Task: estimate the r2SCAN shifted to the HSE06 gap result for BaLaCuCmO5 [Cmmm].
Answer: direct optical absorption onset E_onset at 1 μm⁻¹ 3.71 eV, calculated blueshift of the absorption onset from the bandgap 0.41 eV, direct optical absorption onset E_onset at 10 μm⁻¹ 4.16 eV, α_dir(589 nm) 0.00 per μm and ideal solar cell efficiency η (thickness L = 0.5 μm, direct absorption) 0.4 %

Task: estimate the r²SCAN result for K2ReF8 [Pnma].
Answer: effective density of states in the valence band at 300 K 1.5e+21 cm⁻³, energy offset ΔE to the next same-spin valence band 0.00 eV and E_VBM − E_VBM(opposite spin) 2.14 eV

Q: What does r²SCAN give for Ga2Sc [Imma, #74]?
A: The magnitude of e²qQ/h at the Ga site is 18.9 MHz and the highest-frequency Ga NQR line is 9.45 MHz.

Task: estimate the r²SCAN result for MnCaOS [P63mc, #186].
Answer: m_e* in the ab plane 2.0 mₑ and electron m* (∥ c) 3.9 mₑ

Task: estimate the r²SCAN result for ZnYF5 [C2/c, #15].
Answer: energy offset between the first and second valence bands 0.49 eV

Task: estimate the r2SCAN+rVV10 shifted to the HSE06 gap result for AcAs [Fm-3m, #225].
Answer: long-wavelength limit of the optical refractive index n_∞ 3.65, high-frequency dielectric constant ε_∞ 13.3, n at 589 nm 3.14, direct optical absorption onset E_onset at 1 μm⁻¹ 0.70 eV, calculated blueshift of the absorption onset from the bandgap 0.28 eV and direct optical absorption onset E_onset at 10 μm⁻¹ 1.00 eV

Q: What does r2SCAN+rVV10 give for chalcostibite CuSbS2?
A: The B_0 is 56 GPa.
As measured, it has a bulk modulus of 49 GPa (single crystal, synchrotron single-crystal XRD in neon).

Task: estimate the r²SCAN result for Au3Pd12Mn [P4/mmm, #123].
Answer: shortest Mn–Pd distance 2.74 Å, closest Pd–Pd contact distance 2.74 Å and shortest Pd–Au distance 2.79 Å

Task: estimate the r2SCAN+rVV10 result for InCuCsCl6 [C2, #5].
Answer: magnetic moment at the Cu site 0.59 μB

Task: estimate the r2SCAN+rVV10 result for Ga2TeSeS [Cc, #9].
Answer: average electron effective mass 0.20 mₑ

Task: estimate the r2SCAN+rVV10 result for C8H17ClF2N3O2P [P-1].
Answer: shortest H–N distance 1.01 Å, shortest C–H distance 1.09 Å, shortest C–O distance 1.22 Å, shortest C–F distance 1.34 Å, shortest P–O distance 1.49 Å and shortest C–Cl distance 1.79 Å

Q: What does r²SCAN give for ZnPdRhTi [I-4m2, #119]?
A: The B_0 is 192 GPa.

Task: estimate the r²SCAN result for TaKF6 [Fm-3m, #225].
Answer: E_coh (SOC) 5.20 eV per atom

Task: estimate the r²SCAN result for Re2CrSe4 [P1, #1].
Answer: V/N 20.8 Å^3/atom

Q: What does r²SCAN give for AlTaB4 [P6/mmm, #191]?
A: The imaginary part of the dielectric constant due to interband transitions at 0.5 eV is 14, the imaginary part of the dielectric constant due to interband transitions at 0.75 eV is 17, the imaginary part of the dielectric constant due to interband transitions at 1 eV is 23, the imaginary part of the dielectric constant due to interband transitions at 1.25 eV is 26, the imaginary part of the dielectric constant due to interband transitions at 1.5 eV is 23 and the imaginary part of the dielectric constant due to interband transitions at 2 eV is 22.

Task: estimate the r²SCAN result for Au3In4 [C2/m] (remark: metallic, and in good metals electrons carry most of the heat).
Answer: bulk modulus divided by modulus of rigidity 4.17, longitudinal elastic wave velocity (v_l) 3.11 km s⁻¹, transverse acoustic velocity 1.33 km s⁻¹, v_m 1.50 km s⁻¹, T_Debye 157 K and theoretical minimum κ_L 0.40 W/(m·K)